- C4OS5 (Pc), at 4 GPa: PET-MAD-S 1.6+D3(BJ) (machine-learned potential) mean atomic volume 15.1 Å^3/atom; vs experiment: C4OS5 (Pc) at ambient pressure: volume = 18.66 Å³/atom (294 K, diffraction)
- Al₄In₃As₄Sb₃ (R3m, No. 160): SevenNet-0 (machine-learned potential) formation energy -0.25 eV atom⁻¹